Computed values

At the r2SCAN level, La2Mn3O9 [P-3m1] shows a volume per atom of 11.4 Å^3/atom.
At the r2SCAN level, Hf3Ta2O11 [P-1] shows a mass density of 9.84 g/cc and a cohesive energy of the solid of 7.43 eV/atom.
At the r2SCAN level, LiCd2 [Immm] shows a volume per atom of 19.1 Å^3/atom.
At the HSE06 level, Y2HfO5 [Cc] shows a theoretical electronic band gap of 4.63 eV.
According to r2SCAN, HfPt2B [P6_222] has a ΔH_f of -0.81 eV/atom.
At the DD-RSH-CAM level, cubic dicalcium silicide shows a theoretical electronic band gap of 1.10 eV. Measurements on Ca2Si (Pnma) find a band gap of 0.9 eV (298 K, from conductivity slope or optical absorption edge, not stated which).
According to r2SCAN, Nb3Sb7 [Im-3m] has a volume per atom of 24.1 Å^3/atom.
According to r2SCANh, ZnTiTa2O8 [P2] has a theoretical electronic band gap of 4.05 eV.
At the r2SCAN level, Ti5In3 [P4/mmm] shows a B_0 of 104 GPa.
At the r2SCAN level, PNH2Br3 [P1] shows a ΔH_f of -0.29 eV/atom.
At the r2SCAN level, Ni2AsO6 [P312] shows a maximum atomic magnetic moment μ_max of 1.77 Bohr magnetons, a saturation magnetic polarisation J_s of 0.42 T, a Fermi-level spin polarization magnitude of 99 % and an energetic preference for ferromagnetism over the lowest-lying alternative ordering of 41 meV per magnetic atom.
At the r2SCAN level, ordered Sn0.1Ge0.8Si0.1 [P1] (spin-unpolarized) shows a mass density of 5.12 g/cc and a cohesive energy of the solid of 3.87 eV/atom.
According to r2SCAN, CuTaS3 [Cmcm] has a volume per atom of 16.6 Å^3/atom. As measured, CuTaS3 (Pnma) has a volume of 19.80 Å³/atom (diffraction).
At the r2SCAN level, EuSi(PO4)2 [P-3] (remark: the magnetic order is undecided) shows a maximum atomic magnetic moment μ_max of 6.88 Bohr magnetons, a saturation magnetic polarisation J_s of 0.60 T and an energetic preference for ferromagnetism over the lowest-lying alternative ordering of 0.0 meV per magnetic atom.
At the r2SCAN level, Cu3Mg2O6 [C2/m] shows a theoretical direct band gap of 0.54 eV.
According to r2SCAN+D4, CuIrTe2 [P3m1] has a net magnetic moment μ of 0.00 Bohr magnetons per atom.